Compound  Space group  Case  expt.  Method  Remark  net magnetic moment μ [μ_B/atom]
Bi₂NiMn₆  P-62m, hexagonal  (10-10) plane strained biaxially by -1%  -  DFT (r2SCAN)  doubtful  0.05
Cu₃NiPt₄  P4/mmm, tetragonal  under uniaxial strain of +3% in the [100] direction  -  hybrid DFT (HSE06)  -  0.21
L10 PtCo  -  -  net moment 1.2 μB/atom  DFT (LDA)  -  1.02
CrLa₂MgO₆  R-3, rhombohedral  (0001) plane strained biaxially by -1.6%  -  WC  -  0.20
GaMn₆ZrGe₅  P-6m2, hexagonal  -  -  DFT (LDA)  -  0.90
Al₃NiTi₂  R-3m, rhombohedral  same cell size and shape as Hf₂NiAl₃  -  DFT (r2SCAN)  -  0.41
SnCrO₂  P6₃/mmc, hexagonal  parallel magnetic moments  -  DFT (r2SCAN)  -  0.75
ordered ScHf₀.₅Ti₀.₅RuCo  P4mm, tetragonal  strained +1.12% in shear between [001] and [110]  -  DFT (r2SCAN)  -  0.10
AlRuSr₂O₆  Fm-3m, cubic  ε_biax = +2% in the (001) plane, all other strains zero  -  DFT (LDA)  not the ground state  0.17
Co3N  P6322  -1.5% biaxial strain in the (11-20) plane  -  DFT (r2SCAN)  -  0.91
GaFeRbF₆  P312, trigonal  -  -  mTASK  -  0.44
Ba2GdSbO6  Fm-3m  -  -  DFT (LDA)  -  0.70
C14H22CuN4  P-1  at 0.5 GPa  -  r2SCAN+D3(BJ)  -  0.02
ordered Mn₃Si₀.₅Ge₀.₅C  I-42m, tetragonal  (001) plane strained biaxially by +2%  -  hybrid DFT (HSE06)  doubtful: it relaxed to a cell whose proportions differ from the given one's by over 8%  2.40
Co₂Ta  Fd-3m, cubic  same cell size and shape as PuCo₂  -  DFT-PBEsol  -  0.30
ZrCr₄Se₈  P-3m1, trigonal  (0001) plane strained biaxially by +2.25%  -  OFR2  -  0.87
Mn₂MoB₄  Immm, orthorhombic  -  -  SCAN+rVV10  -  0.61
PuRu  Pm-3m  +1.6% uniaxial strain along [110]  -  DFT-PBEsol  doubtful  2.14
TaCrF₆  I4/mmm, tetragonal  -  -  mTASK  -  0.62
CoNi₃  P6₃/mmc, hexagonal  -  Co0.25Ni0.75 (alloy, Fm-3m): saturation moment per atom 0.89 μB  MS-B86bl  doubtful: the cells may be in different spin or electronic states, so their differences needn't come from the stated change  0.99
MnCaBaO₄  Fmm2, orthorhombic  -  -  HLE16  -  0.00
Cu₄AgPt₂Ru  R-3m, rhombohedral  (11-20) plane strained biaxially by +1%  -  DFT-PBEsol  -  0.25
Co₅Ta  Cmmm, orthorhombic  ferromagnetic  -  GAM  -  1.01
Ag₂Mn₃Rh  Amm2, orthorhombic  -  -  DFT (r2SCAN)  not the ground state  2.17